* cubic RuSe2: r2SCANh magnetic moment 0.00 Bohr magnetons per atom
* CdCN2 in R-3m: r2SCAN meta-GGA magnetic moment 0.00 Bohr magnetons per atom
* LaI4 in P-1: rev-vdW-DF2 magnetic moment 0.00 Bohr magnetons per atom
* hexagonal TaSi2: r2SCAN meta-GGA magnetic moment 0.00 Bohr magnetons per atom
* Ag2BeSnTe4 in I-4: r2SCAN meta-GGA magnetic moment 0.00 Bohr magnetons per atom
* CsSbO2 in C2/c: r2SCAN meta-GGA magnetic moment 0.00 Bohr magnetons per atom
* Cu3Ga3SiSe8 in P-4: r2SCAN meta-GGA magnetic moment 0.00 Bohr magnetons per atom
* Mn2VGa in P4/mmm: r2SCAN meta-GGA magnetic moment 1.00 Bohr magnetons per atom; vs experiment: Mn2VGa (Fm-3m): saturation moment per atom = 0.45 μB (polycrystal, 5 K, SQUID VSM magnetisation)
* K2GeTeO6 in Imma: r2SCAN meta-GGA magnetic moment 0.00 Bohr magnetons per atom
* Zn(IO3)2 in P21: r2SCAN+U+rVV10 magnetic moment 0.00 Bohr magnetons per atom
* AuSb in Fm-3m: r2SCAN meta-GGA magnetic moment 0.00 Bohr magnetons per atom
* Rb2SiP2 in Ibam: LAK magnetic moment 0.00 Bohr magnetons per atom
* SrV4O10 in P-1: HSE06 hybrid DFT (remark: the magnetic order is undecided) magnetic moment 0.13 Bohr magnetons per atom
* MnGa2 in P4/mmm: r2SCAN meta-GGA magnetic moment 0.00 Bohr magnetons per atom
* BaSiP2 in C2/c: HSE06 hybrid DFT magnetic moment 0.00 Bohr magnetons per atom
* Ca2Ni7 in R-3m: r2SCAN meta-GGA (remark: the magnetic order is undecided) magnetic moment 0.33 Bohr magnetons per atom
* Lu2O3 in Ia-3: r2SCAN meta-GGA magnetic moment 0.00 Bohr magnetons per atom
* BaSrMgWO6 in F-43m: r2SCAN meta-GGA magnetic moment 0.00 Bohr magnetons per atom
* CsH2AsO4 in Fdd2: r2SCAN+rVV10 magnetic moment 0.00 Bohr magnetons per atom
* CaAs2 in Pna21: r2SCAN meta-GGA magnetic moment 0.00 Bohr magnetons per atom
* NiPdF6 in R-3: r2SCAN+U magnetic moment 0.25 Bohr magnetons per atom; vs experiment: saturation moment per atom = 0.177 μB (LiSbF6 type, 4.2 K, magnetization vs 1/H)
* Na4SnO4 in P-1: r2SCAN meta-GGA magnetic moment 0.00 Bohr magnetons per atom
* Ca2WMoO8 in I-4: r2SCAN meta-GGA magnetic moment 0.00 Bohr magnetons per atom
* Ag2ZnSnTe4 in I-4: r2SCAN+rVV10 magnetic moment 0.00 Bohr magnetons per atom